DFT results

Ba₃Lu₄O₉ (R32), [11-20]–[1-100] shear strain: +3.6%; WC; calculated min. direct gap: 3.083 eV [experimental value: unstrained Ba3Lu4O9 (R3): band gap 5.64 eV (powder, diffuse reflectance)]
PtNi₂Ga (I-4m2); DFT (PBEsol); polycrystalline longitudinal elastic wave velocity vl: 4.900 km s⁻¹; S-wave velocity of the polycrystalline material: 2.285 km s⁻¹; elastic Debye temperature θD: 331.6 K
MoNi (P4/mmm), on the lattice of MoIr; PET-OMat-S (machine-learned potential); lowest optical-branch frequency at the BZ center (negative for an imaginary mode): 128.9 cm^-1
ordered Cd₀.₆₂₅Hg₀.₃₇₅S (P3m1), -1% equibiaxial strain in (0001); DFT (PBEsol); lowest optical-branch frequency at the BZ center (negative for an imaginary mode): 15.94 cm^-1
HgCdSe2 (P3m1); Stillinger-Weber (force field); lowest optical-branch frequency at the BZ center (negative for an imaginary mode): 36.53 cm^-1
Ca₂Sn₃PbTe₆ (C2); DFT-LDA; formation energy per atom: -0.74 eV per atom
MgCdSnS₃ (P3m1), +0.5% equibiaxial strain in (11-20); PET-OMat-S (machine-learned potential); volume: 21.4 Å3/atom
calcium hexafluorotitanate (C2/m); HSE06 hybrid DFT; volume: 17.6 Å3/atom [experimental value: CaTiF6 (R-3m): volume 16.99 Å³/atom (diffraction)]